Computed values

Formula & Space group & System & measured & Functional & Result \\
\hline
Mg3Zn3Se4Te2 & P3m1 & in the unit cell of Mg3Cd3Se4Te2 & - & EV93 & calculated bandgap 1.2 eV \\
CsCoCrO4 & Pmmn & - & - & PBE+U & ΔE_f -1.8 eV atom⁻¹ \\
SnGeO3 & Cmcm & - & - & PBEsol & V/N 13 A^3/atom \\
HfZr2PdNi3Sb4 & Pm & - & - & PBEsol & density of states within about 0.4 eV of the Fermi energy 0.492 states/eV per atom \\
Ag3Ga & Pm-3m & - & - & PBEsol & density of states within about 0.2 eV of the Fermi energy 0.320 states/eV per atom; average v_F 11.05 10⁵ m/s; polycrystalline shear modulus in the Voigt-Reuss-Hill approximation 26.90 GPa; E_VRH 74.66 GPa; elastic modulus C11 126.7 GPa; elastic modulus C12 102.8 GPa \\
CdH12TeO9 & R3 & - & - & r²SCAN & V/N 9 A^3/atom \\
C6H4BCl3N2Se & C2/m & - & - & r²SCAN+rVV10 & CBM effective mass 2.69 m0 \\
MoPd3 & Pm-3m & - & - & PBEsol & V/N 15 A^3/atom \\
YRhZn4 & F-43m & - & - & r²SCAN+rVV10 & directional harmonic mean hole mass ⟨1/m_h*⟩⁻¹ 0.143 m0 \\
C38H40Cl6N6O2S2 & P-1 & 1 GPa & - & rVV10 & calculated minimum vertical band gap 0.597 eV \\
CuYS2 & P-4m2 & - & - & PET-OMat-S (machine-learned potential) & lowest q = 0 optical phonon frequency ν_opt (minus sign if imaginary) 56.59 cm⁻¹ \\
VPt3 & P63/mmc & - & VPt3 (Pm-3m): volume = 14.59 Å³/atom (diffraction) & PBEsol & V/N 14 A^3/atom \\
Ca2GeSe4 & P2_1/m & - & - & HSE06 & V/N 26 A^3/atom \\
InSbSSe2 & P3m1 & uniaxial strain ε = -0.5% along [11-20] & - & rev-vdW-DF2 & strong-absorption onset (α = 10 μm⁻¹) 1.502 eV; reflectance (589 nm) 43.97 %; real refractive index (589 nm) 3.949; k (589 nm) 1.923; real refractive index (193 nm) 1.200; k (193 nm) 1.591 \\
Sr2Cu2Cr2TeS5 & Pm & in the unit cell of Ba2Cu2Cr2TeS5 & - & PBEsol & polycrystalline shear modulus in the Voigt-Reuss-Hill approximation 25.83 GPa; E_VRH 65.18 GPa; largest single-site spin moment (m_max) 2.877 μ_B; VRH Poisson's ratio 0.262; longitudinal wave velocity of the polycrystalline aggregate 4.184 km/s; S-wave velocity of the polycrystalline material 2.376 km/s \\
Sc5AgSe8 & I-4 & - & - & HSE06 & calculated minimum vertical band gap 1.505 eV; directional harmonic mean hole mass ⟨1/m_h*⟩⁻¹ 0.811 m0 \\